At the PBEsol level, a neutral Ge vacancy defect (VGe) in tetragonal Li2MgGeTe4 (I-4) (supercell of 32 atoms) shows a calculated largest energy gap near the Fermi level of 0.443 eV and a calculated energy of the lowest unoccupied state relative to the highest occupied state of 0.443 eV.
According to HSE06, a S-on-O substitution (SO) (site 1 of 3) in orthorhombic Mg2ZnO3 (Ama2) (substitution level 1/12) has a calculated largest energy gap near the Fermi level of 3.252 eV and a calculated energy of the lowest unoccupied state relative to the highest occupied state of 3.252 eV.
At the DD-RSH-CAM level, a neutral S vacancy defect (VS) in monoclinic Mn2SCl2 (C2/m) (supercell of 30 atoms) shows a calculated largest energy gap near the Fermi level of 2.272 eV, a calculated energy of the lowest unoccupied state relative to the highest occupied state of 2.272 eV, a net μ_spin per cell of 0.000 μB and a maximum local spin moment of 4.648 μB.
According to HSE06, a Mg-on-Tl substitution (MgTl) in rhombohedral TlSnBr3 (R3c) (substitution level 1/6) (remark: doubtful: the moment doesn't fit the electron count, so bands are partly filled on this k-mesh) has a calculated largest energy gap near the Fermi level of 1.748 eV, a calculated energy of the lowest unoccupied state relative to the highest occupied state of 0.000 eV, a net μ_spin per cell of 0.500 μB and a maximum local spin moment of 0.065 μB.
According to r2SCAN-L, a F-on-O substitution (FO) (3-fold site) in monoclinic LaAlGeO5 (C2/c) (substitution level 1/20) has a calculated largest energy gap near the Fermi level of 3.655 eV and a calculated energy of the lowest unoccupied state relative to the highest occupied state of 0.000 eV.
According to HSE06, a Si-on-Al substitution (SiAl) (9-fold site) in tetragonal RuAl3 (P42/mnm) (substitution level 1/24) has a calculated largest energy gap near the Fermi level of 0.341 eV and a calculated energy of the lowest unoccupied state relative to the highest occupied state of 0.000 eV.
According to HLE17, a Tl-on-In substitution (TlIn) in cubic In6Ga2PtO8 (Fm-3m) (substitution level 1/12) has a calculated largest energy gap near the Fermi level of 0.990 eV and a calculated energy of the lowest unoccupied state relative to the highest occupied state of 0.990 eV.
According to HSE06, a neutral Se antisite on the Te site (SeTe) in tetragonal ordered PbSe0.75Te0.25 (I4/mmm) (supercell of 32 atoms) has a calculated largest energy gap near the Fermi level of 0.707 eV and a calculated energy of the lowest unoccupied state relative to the highest occupied state of 0.707 eV.
At the r2SCANh level, rhombohedral AuAgF6 (R-3) shows a calculated largest energy gap near the Fermi level of 0.698 eV and a calculated energy of the lowest unoccupied state relative to the highest occupied state of 0.698 eV.
According to r2SCAN+D3(BJ), trigonal Sb6SeTe8 (P3m1) has a calculated largest energy gap near the Fermi level of 0.235 eV and a calculated energy of the lowest unoccupied state relative to the highest occupied state of 0.235 eV.
According to DD-RSH-CAM, wurtzite-stannite Cu2CdSiS4 has a calculated largest energy gap near the Fermi level of 2.990 eV and a calculated energy of the lowest unoccupied state relative to the highest occupied state of 2.990 eV. Experimentally, Cu2CdSiS4 (Pmn21) has a band gap of 2.45 eV (orthorhombic).
At the rev-vdW-DF2 level, a Se-on-Sn substitution (SeSn) (site 2 of 2) in rhombohedral SnS2 (tin(IV) sulfide) (R-3m) (substitution level 1/12) shows a calculated largest energy gap near the Fermi level of 1.167 eV and a calculated energy of the lowest unoccupied state relative to the highest occupied state of 1.167 eV. As measured, SnS2 (P-3m1) has a band gap of 2.1 eV (n-type).
According to r2SCAN, orthorhombic ordered Cd0.125Zn0.875O (Pmm2) has a calculated largest energy gap near the Fermi level of 0.879 eV and a calculated energy of the lowest unoccupied state relative to the highest occupied state of 0.879 eV.
At the HSEsol level, a neutral Te vacancy (6-fold site) in BaCaZnTe3 (Cmcm) (36-atom cell) shows a calculated largest energy gap near the Fermi level of 1.998 eV and a calculated energy of the lowest unoccupied state relative to the highest occupied state of 1.998 eV.
According to RS-DDH, a Ga-on-Mo substitution (GaMo) in tetragonal barium molybdate (substitution level 1/8) has a calculated largest energy gap near the Fermi level of 2.657 eV, a calculated energy of the lowest unoccupied state relative to the highest occupied state of 1.727 eV, a net μ_spin per cell of 3 μB and a maximum local spin moment of 0.653 μB. As measured, undoped BaMoO4 (scheelite, I41/a) has an optical gap of 4.47 eV (powder, ball-milled 30 min at 850 rpm, crystallite size 27 nm, UV-Vis absorption).
According to WC, a Pb-on-P substitution (PbP) (site 2 of 4) in triclinic RuSi4P4 (P1) (substitution level 1/16) (remark: doubtful: the moment doesn't fit the electron count, so bands are partly filled on this k-mesh) has a calculated largest energy gap near the Fermi level of 0.856 eV and a calculated energy of the lowest unoccupied state relative to the highest occupied state of 0.000 eV. In experiments on undoped RuSi4P4 (P1), the optical gap is 1.9 eV (at an unstated temperature, by diffuse reflectance).
According to HSE06, Al substituting for In (site 2 of 5) in In5GaP3As3 (Pm) (1 in 10) has a calculated largest energy gap near the Fermi level of 1.047 eV and a calculated energy of the lowest unoccupied state relative to the highest occupied state of 1.047 eV.
According to PBEsol, neutral O at an interstitial site (O_i) in orthorhombic Ca3SnSe4 (Cmmm) (supercell of 32 atoms) has a calculated largest energy gap near the Fermi level of 1.095 eV and a calculated energy of the lowest unoccupied state relative to the highest occupied state of 1.095 eV.
According to HSE06, a Sb-on-Te substitution (SbTe) (site 3 of 4) in monoclinic ordered Mg0.375Zn0.625Se0.5Te0.5 (Pm) (substitution level 1/8) has a calculated largest energy gap near the Fermi level of 1.520 eV and a calculated energy of the lowest unoccupied state relative to the highest occupied state of 0.000 eV.
According to HSE06, an In-on-Ag substitution (InAg) in rhombohedral AgNCO (R-3) (x_In = 16.7%) has a calculated largest energy gap near the Fermi level of 3.736 eV and a calculated energy of the lowest unoccupied state relative to the highest occupied state of 3.736 eV.
At the HSE06 level, a Cl-on-S substitution (ClS) in trigonal ordered Mg0.25Cd0.75S0.25Te0.75 (P3m1) (substitution level 1/4) shows a calculated largest energy gap near the Fermi level of 1.394 eV and a calculated energy of the lowest unoccupied state relative to the highest occupied state of 0.000 eV.
According to TASK, a Sn-on-Al substitution (SnAl) (site 1 of 3) in monoclinic GaAl5As4Sb2 (P2) (substitution level 1/10) has a calculated largest energy gap near the Fermi level of 0.911 eV and a calculated energy of the lowest unoccupied state relative to the highest occupied state of 0.000 eV.
At the DD-r2SCANH level, orthorhombic ordered In0.125Ga0.625Al0.25N (C222) shows a calculated largest energy gap near the Fermi level of 3.556 eV and a calculated energy of the lowest unoccupied state relative to the highest occupied state of 3.556 eV.
At the LDA level, a Si-on-As substitution (SiAs) (site 4 of 4) in triclinic ordered Ga0.2Al0.8P0.2As0.8 (P1) (substitution level 1/12) shows a calculated largest energy gap near the Fermi level of 1.277 eV and a calculated energy of the lowest unoccupied state relative to the highest occupied state of 0.000 eV.